Formula  Space group  Functional  Remark  Result  lab value
MnNi$_6$AlH  F$\bar{4}$3m, cubic  GGA-PBE  -  max. atomic moment 3.23 μ_B; spontaneous magnetization 0.57 T; absolute DOS spin polarization at E$_F$ 26 %; FM stabilisation energy against the most favourable competing order 71 meV per magnetic atom  -
V(OH)$_2$  P$\bar{3}$m1, trigonal  HSE06+D3  -  max. atomic moment 2.24 μ_B; spontaneous magnetization 0.00 T; FM stabilisation energy against the most favourable competing order -69 meV per magnetic atom  -
CrRu$_2$O$_6$  P4$_2$/mnm, tetragonal  r2SCAN+U  -  max. atomic moment 2.33 μ_B; spontaneous magnetization 0.00 T; absolute DOS spin polarization at E$_F$ 0.0 %; FM stabilisation energy against the most favourable competing order -79 meV per magnetic atom  -
CoF4  Cmce  r2SCAN+U  -  max. atomic moment 2.26 μ_B; spontaneous magnetization 0.00 T; FM stabilisation energy against the most favourable competing order -19.9 meV per magnetic atom  -
UReOs  Cmcm, orthorhombic  r²SCAN  -  max. atomic moment 1.83 μ_B; spontaneous magnetization 0.40 T; absolute DOS spin polarization at E$_F$ 39 %; FM stabilisation energy against the most favourable competing order 18.1 meV per magnetic atom  -
rhombohedral FeF3  R-3c  PBE+U  -  max. atomic moment 4.00 μ_B; spontaneous magnetization 0.00 T; FM stabilisation energy against the most favourable competing order -173 meV per magnetic atom  ordered moment = 4.45 μB (rhombohedral, for Fe, neutron diffraction), saturation magnetisation = 0.004 T (300 K, weak ferromagnetic moment)
V$_4$Sb$_2$H  I4/mmm, tetragonal  r²SCAN  -  max. atomic moment 1.42 μ_B; spontaneous magnetization 0.00 T; absolute DOS spin polarization at E$_F$ 0.0 %  -
U9C3P2S4  P-3m1  r²SCAN  the magnetic order is undecided  max. atomic moment 2.22 μ_B; spontaneous magnetization 0.40 T; absolute DOS spin polarization at E$_F$ 2 %; FM stabilisation energy against the most favourable competing order 0.0 meV per magnetic atom  -
europium(II) tetraborate (EuB$_4$O$_7$)  C2, monoclinic  r²SCAN  the magnetic order is undecided  max. atomic moment 6.80 μ_B; spontaneous magnetization 0.80 T; FM stabilisation energy against the most favourable competing order 0.0 meV per magnetic atom  -
Ca$_3$Mn$_2$B$_{10}$  P2/m, monoclinic  r²SCAN  -  max. atomic moment 2.45 μ_B; spontaneous magnetization 0.00 T; absolute DOS spin polarization at E$_F$ 0.0 %; FM stabilisation energy against the most favourable competing order -52 meV per magnetic atom  -
Yb$_3$O$_4$Br  Cmcm, orthorhombic  r2SCAN+rVV10  -  max. atomic moment 0.93 μ_B; spontaneous magnetization 0.29 T; FM stabilisation energy against the most favourable competing order 1 meV per magnetic atom  -
NaCo4F10  C2/c  r2SCAN+U  -  max. atomic moment 3.12 μ_B; spontaneous magnetization 0.46 T; FM stabilisation energy against the most favourable competing order -24 meV per magnetic atom  -
FeNbTe2  Pmna  r2SCAN+rVV10  the magnetic order is undecided  max. atomic moment 2.52 μ_B; spontaneous magnetization 0.26 T; absolute DOS spin polarization at E$_F$ 16 %; FM stabilisation energy against the most favourable competing order 0.0 meV per magnetic atom  -
WICl$_2$  Cmcm, orthorhombic  r2SCAN+U  -  max. atomic moment 1.88 μ_B; spontaneous magnetization 0.00 T; FM stabilisation energy against the most favourable competing order -182 meV per magnetic atom  -
yttrium manganate (YMnO$_3$)  P6$_3$cm, hexagonal  r²SCAN  the magnetic order is undecided  max. atomic moment 3.17 μ_B; spontaneous magnetization 0.25 T; FM stabilisation energy against the most favourable competing order -39.4 meV per magnetic atom  ordered moment = 3 μB (hexagonal P6_3cm, for Mn, approximate value, below Neel temperature, neutron diffraction); YMnO3 (hexagonal, P63cm): saturation moment per atom = 0.04 μB (in a saturating field, average per Mn over oxygen-deficient strained film on Al2O3 with coexisting ferromagnetic and antiferromagnetic regions, SQUID magnetometry)
GdNi2RhB  P4/mmm  r²SCAN  -  max. atomic moment 7.01 μ_B; spontaneous magnetization 1.27 T; absolute DOS spin polarization at E$_F$ 35 %; FM stabilisation energy against the most favourable competing order 3 meV per magnetic atom  -
Sr$_2$CmTaO$_6$  P2$_1$/c, monoclinic  r²SCAN  the magnetic order is undecided  max. atomic moment 6.34 μ_B; spontaneous magnetization 0.00 T; FM stabilisation energy against the most favourable competing order 0.0 meV per magnetic atom  -
Ba2Ag2FeO2Se2  I4/mmm  r²SCAN  -  max. atomic moment 3.35 μ_B; spontaneous magnetization 0.00 T; FM stabilisation energy against the most favourable competing order -119 meV per magnetic atom  -
Cs$_2$V$_2$HBr$_5$  Ama2, orthorhombic  r²SCAN  -  max. atomic moment 1.88 μ_B; spontaneous magnetization 0.00 T; FM stabilisation energy against the most favourable competing order -164 meV per magnetic atom  -
Mn2CrO4  Imma  r2SCAN+U  -  max. atomic moment 3.97 μ_B; spontaneous magnetization 0.00 T; FM stabilisation energy against the most favourable competing order -23 meV per magnetic atom  Mn2CrO4 (spinel): saturation moment per atom = 0.154 μB
Mn$_2$OSe  P$\bar{4}$m2, tetragonal  HSE  -  max. atomic moment 3.98 μ_B; spontaneous magnetization 0.00 T; FM stabilisation energy against the most favourable competing order -216 meV per magnetic atom  -
europium(II) orthosilicate (Eu$_2$SiO$_4$)  P2$_1$, monoclinic  r²SCAN  -  max. atomic moment 6.77 μ_B; spontaneous magnetization 1.59 T; FM stabilisation energy against the most favourable competing order 4 meV per magnetic atom  Eu2SiO4 (P21/c): ordered moment = 6.45 μB (for Eu, saturation magnetization per Eu ion); Eu2SiO4 (orthorhombic, Pnma): saturation moment per atom = 1.71 μB (powder, 0 K)
MnWI$_5$  Ama2, orthorhombic  r2SCAN+U+rVV10  -  max. atomic moment 4.49 μ_B; spontaneous magnetization 0.00 T; FM stabilisation energy against the most favourable competing order -107 meV per magnetic atom  -
LiFeF4  Cmmm  PBE0  -  max. atomic moment 4.07 μ_B; spontaneous magnetization 0.00 T; FM stabilisation energy against the most favourable competing order -1 meV per magnetic atom  -